First-principles data

CsCuCl$_3$ (P6$_3$/mmc, hexagonal) by MACE-MPA-0 (machine-learned potential) -> volume 28 Å³/atom [expt.: CsCuCl3 (P6122): volume 26.94 Å³/atom (diffraction)]
Sr2ZrHfO6 (Amm2), started as Cm by MACE-MPA-0 (machine-learned potential) -> total energy with respect to the Amm2 structure 0.00 meV atom⁻¹